formula	symmetry	method	remark	E_form [eV atom⁻¹]	lab value
TaNb7N12	Pm	r2SCAN+SOC	doubtful: it includes the strain energy of another functional's geometry	-1.1	-
PtSe	P4_2/m, no. 84	r²SCAN	-	-0.4	-
chalcopyrite MgGeSb2	-	PET-OMat-S+D3(BJ) (machine-learned potential)	-	0.0	-
CeLuGa2O6	R32, no. 155	GGA-PBEsol	-	-2.7	-
Ag4Al3GaSe8	P1, no. 1	LDA	doubtful: it includes the strain energy of another functional's geometry	-0.5	-
CaCl2	P42/mnm	r²SCAN	-	-2.7	CaCl2 (Pnnm): formation enthalpy = -795.4 kJ/mol (quoted from a thermochemical compilation)
AuCu2	I4_1/amd, no. 141	MACE-MPA-0 (machine-learned potential)	-	0.0	-
Ta4CoIr3Ge4	R3m, no. 160	optPBE-vdW	doubtful: it includes the strain energy of another functional's geometry	-0.2	-
Mo3Co2NiSi3	P3m1, no. 156	GGA-PBEsol	-	0.0	-
GaAl3P2As2	P3m1, no. 156	r2SCAN+rVV10	-	-0.6	-
CrAu8Ag2	P-1, no. 2	optPBE-vdW	not the ground state; doubtful: it includes the strain energy of another functional's geometry	0.0	-
Hf4PdPtNi2Si4	Pm, no. 6	HSE	-	-0.9	-
CsRb2ScF6	Fm-3m, no. 225	GGA-PBEsol	-	-3.2	-
Ti4TaV3N4	I4mm, no. 107	r²SCAN	-	-1.3	-
Ta2WMo6	C2/m, no. 12	HSE	doubtful: it includes the strain energy of another functional's geometry	-0.1	-
La2SnSe5	Pbam, no. 55	r2SCAN+SOC	doubtful: it includes the strain energy of another functional's geometry	-1.6	-